DFT results

## orthorhombic ZrTiCo in Imma
r2SCAN results
calculated energy gap: 0.00 eV

## SrCaB5O9Cl·H2O in P1
HSE06 results
calculated energy gap: 7.15 eV

## AlSb
HSE06 results
calculated energy gap: 1.78 eV
experiment: band gap = 1.6 eV (sphalerite, 298 K)

## Ga4SnO8 in C2/m
HSE06 results
calculated energy gap: 4.05 eV

## monoclinic ZrS3 in P21/m
rev-vdW-DF2 results
calculated energy gap: 1.05 eV
experiment: optical gap = 2.17 eV (monoclinic, single crystal, optical transmission)

## RbCuZrS3 in Cmcm
r2SCANh results
calculated energy gap: 1.46 eV
experiment: band gap = 1.44 eV (diffuse reflectance)

## rhombohedral CdInAsS in R3m
HSE06 results
calculated energy gap: 0.92 eV

## rhombohedral ScSbTe3 in R3m
HSE06 results
calculated energy gap: 0.93 eV

## monoclinic HgZn2Se3 in Cc
HSE06 results
calculated energy gap: 1.39 eV

## monoclinic Ti6In2O in C2/m
r2SCAN results
calculated energy gap: 0.00 eV

## hexagonal RuO3 in P6322
HSE06 results
calculated energy gap: 0.00 eV

## tetragonal Ba2NdCu3O6 in P4/mmm
r2SCAN results
remark: 4f levels left out
calculated energy gap: 0.00 eV

## wadeite-type K2HfSi3O9
DD-RSH-CAM with spin-orbit coupling results
calculated energy gap: 9.15 eV

## hexagonal Na3LiS4 in P-6m2
HSE06 results
calculated energy gap: 2.22 eV

## orthorhombic Hf2BN in Cmcm
HSE06 results
calculated energy gap: 0.00 eV

## orthorhombic SrNb2O6 in Pbcn
HSE06 results
calculated energy gap: 5.48 eV
experiment: SrNb2O6 (P21/c): band gap = 4.18 eV (powder, UV-vis diffuse reflectance absorption edge)

## monoclinic Li5TiAs3 in C2/c
HSE06 results
calculated energy gap: 1.15 eV

## tetragonal Ag2CuPS4 in I-4
HSE06 results
calculated energy gap: 2.34 eV

## orthorhombic RaBiO2I in Cmcm
HSE06 results
calculated energy gap: 3.90 eV

## tetragonal ZnBeTe2 in I-42d
HSE06 results
calculated energy gap: 2.78 eV

## trigonal TlPt2S3 in P-3m1
r2SCAN results
calculated energy gap: 1.14 eV

## Mg2(BO3)F in Pnma
HSE06 results
calculated energy gap: 6.60 eV

## orthorhombic CoSn3 in Cmce
r2SCAN+rVV10 results
calculated energy gap: 0.00 eV
experiment: CoSn3 (phase not stated): band gap = 0 eV (metallic, no gap)

## monoclinic MnSc2Se2S2 in Cm
HSE06 results
calculated energy gap: 1.77 eV

## Cu3Ga in P63/mmc
r2SCAN results
calculated energy gap: 0.00 eV

## orthorhombic RbSc2F7 in Cmmm
HSE06 results
calculated energy gap: 8.29 eV

## AgMgGaSe3 in Cm
DD-r2SCANH with spin-orbit coupling results
calculated energy gap: 1.63 eV

## SrNiH3 in Pm-3m
r2SCAN results
calculated energy gap: 0.00 eV

## orthorhombic BaPdS2 in Cmcm
r2SCANh results
calculated energy gap: 1.13 eV

## Ti2GaN in P63/mmc
r2SCAN results
calculated energy gap: 0.00 eV

## trigonal BaCa2Sb2 in P-3m1
r2SCAN+rVV10 results
calculated energy gap: 1.47 eV

## orthorhombic BaSnS3 in Pnma
HSE06 results
calculated energy gap: 1.78 eV